DFT-PBEsol run on LaPdGeP in P4/nmm finished: density of states within about 0.2 eV of the Fermi energy = 0.493 states/eV per atom, polycrystalline shear modulus in the Voigt-Reuss-Hill approximation = 37.91 GPa, Young's modulus (Voigt–Reuss–Hill average) = 99.68 GPa, elastic constant C11 = 132.1 GPa, elastic constant C12 = 77.89 GPa, elastic constant C13 = 56.20 GPa
AM05 run on tetragonal HfP2Si2Ta in P4mm finished: enthalpy of formation = -0.81 eV atom⁻¹
MACE-MPA-0+D3(BJ) (machine-learned potential) run on orthorhombic As2K2Si in Ibam finished: enthalpy of formation = -0.47 eV atom⁻¹
DFT (LDA) run on trigonal Bi2SbSc3 in P-3m1 (remark: without LO-TO splitting) finished: highest Γ-point phonon frequency = 232 cm⁻¹
DFT-r2SCAN run on Sn5PbS2Se2Te2 in Amm2 (remark: doubtful: the gap is so narrow that the bands may be inverted) finished: hole effective mass (harmonic mean over directions) = 0.168 m₀
DFT-HSE06 run on rhombohedral AsCu3Mg2 in R-3m (remark: without LO-TO splitting) finished: highest Γ-point phonon frequency = 274 cm⁻¹
DFT-r2SCAN run on orthorhombic ordered Ba0.25Sr0.75O2 in Immm finished: enthalpy of formation = -2.07 eV atom⁻¹
DFT-PBEsol run on hexagonal O3Ti in P63/mmc finished: cell volume per atom = 13.8 Å^3/atom
MACE-MPA-0 (machine-learned potential) run on monoclinic La3P2 in C2/m finished: cell volume per atom = 32.1 Å^3/atom
DFT-r2SCAN run on monoclinic As2GeO8Sr in C2/m (remark: doubtful: two programs disagree under PBEsol) finished: mean bond length between the As site and its 4 nearest neighbours = 1.690 Å
DFT-PBEsol run on monoclinic GeO2 in P21/c finished: total (electronic + ionic) dielectric constant = 5.6 [experiment: GeO2 (P42/mnm): static permittivity 14.5 (single crystal, in the basal plane, infrared reflectance)]
DFT-HSE06 run on tetragonal CuIn2PS2 in I-4m2 finished: calculated direct band gap = 0.994 eV, hole effective mass (harmonic mean over directions) = 0.342 m₀
DFT-PBEsol run on orthorhombic Al3NbTi2 in Cmmm finished: enthalpy of formation = -0.39 eV atom⁻¹
MS-PBEl run on orthorhombic NbO4Rh in Cmmm finished: density of states within about 0.2 eV of the Fermi energy = 0.135 states/eV per atom
DFT-r2SCAN run on rhombohedral CoIn2NiSb2 in R3m, biaxial ε_∥ = +0.5%, (10-10) plane finished: cell volume per atom = 19.7 Å^3/atom
DFT-PBEsol run on K2CdSnS4 in I-4, at 2 GPa finished: total (electronic + ionic) dielectric constant = 11.5
DFT (LDA) run on orthorhombic Al3CuRu2 in Cmmm, under 2.5 GPa pressure finished: calculated energy gap = 0.00 eV
r²SCAN+SOC run on tetragonal AuTi2 in I4/mmm finished: density of states within about 0.2 eV of the Fermi energy = 0.420 states/eV per atom, average Fermi velocity = 3.902 10⁵ m/s
DFT-r2SCAN run on orthorhombic ordered HgS0.5Se0.5 in Pmm2 finished: cell volume per atom = 27.8 Å^3/atom
DFT-PBEsol run on tetragonal Ga2Se2Te in I41md, under uniaxial strain of -3% in the [001] direction (remark: without LO-TO splitting) finished: highest Γ-point phonon frequency = 284 cm⁻¹
DFT-PBEsol run on MgTiPtCu in F-43m finished: Debye temperature from elastic constants = 320.7 K
DFT-PBEsol run on rhombohedral I6K2LaRb in R3 finished: elastic constant C33 = 9.64 GPa, elastic constant C44 = 3.33 GPa, ν (Hill average) = 0.377, polycrystalline P-wave velocity = 1.880 km s⁻¹, transverse acoustic velocity v_T in polycrystalline form = 0.834 km s⁻¹, Debye temperature from elastic constants = 76.33 K
HSE06+BSE run on wurtzite AlP in P63mc, under 0.5 GPa pressure finished: index of refraction n at a wavelength of 589 nm accounting for electron-hole attraction = 3.114 [experiment: AlP (zincblende, F-43m) at ambient pressure: refractive index 3 (at 500 nm)]
AM05 run on rhombohedral COZr2 in R-3m, under uniaxial strain of +1% in the [0001] direction finished: cell volume per atom = 12.4 Å^3/atom